Computed values

crystal, symmetry, system, functional, remark, result, measured
ZrHfS4, #10, "two-dimensional crystal, 3 layers", PET-OMat-S+D3(BJ) (machine-learned potential), -, cleavage energy E_cl 0.4 J m⁻², -
Al2GaScO6, #146, "neutral Al vacancy (site 1 of 2), 40-atom cell, from the pure elements", DFT (PBE), -, energy of formation 12.0 eV, -
hafnium titanate(100) surface, #31, 5.8 Å film, DFT (PBEsol), -, calculated energy band gap 4.2 eV, "HfTiO4 (orthorhombic, Pbcn): optical gap 3.42 eV (film, annealed, indirect allowed transition, XPS Hf:Ti 0.38:0.62, optical absorption)"
GeSiO4, #65, under +1.6% of biaxial strain in the (001) plane ({001} on the underlying tetragonal axes), DFT (PBEsol), -, calculated largest energy gap near the Fermi level 2.489 eV; calculated HOMO-LUMO gap 2.489 eV, -
Ca2ZnGe3H2, Pm, "Li substituting for Ca (site 1 of 2), 1 in 8", DFT (PBEsol), -, mean density of states in a window of roughly ±0.4 eV centred on E_F 0.112 states/eV per atom, -
Zn2AsI, #156, -, DFT (PBE), doubtful: it includes the strain energy of another functional's geometry, E_form -0.3 eV per atom, -
yttrium zirconate pyrochlore, -, "neutral Y vacancy, 44-atom cell", r2SCAN+D3(BJ)-ATM, -, cell spin magnetic moment 3 μ_B; largest on-site spin moment 0.210 μ_B, -
Ca12N4As3P, #6, -, rev-vdW-DF2, doubtful: it includes the strain energy of another functional's geometry, ΔE_mix vs. Pnma Ca3NAs and Pnma Ca3NP 1.708 meV/atom, -
CuCoSbAs(11-20) surface, #156, 3.8 Å film, DFT (PBE), -, mean density of states in a window of roughly ±0.2 eV centred on E_F 0.660 states/eV per atom, -
magnesium telluride(10-10) surface, #181, 14.2 Å film, HSE06@PBE, -, calculated direct band gap 2.505 eV, bulk MgTe (F-43m): band gap 3.5 eV (quoted in the Experimental column of Table 1)
hexagonal tungstic oxide, #191, -, DFT (PBE), doubtful, hole effective mass m_h* harmonically averaged over directions 1.961 m_e, -
Ga3In9Se9TeS2, #157, -, MACE-MPA-0+D3(BJ) (machine-learned potential), -, V/N 29 Å³ per atom, -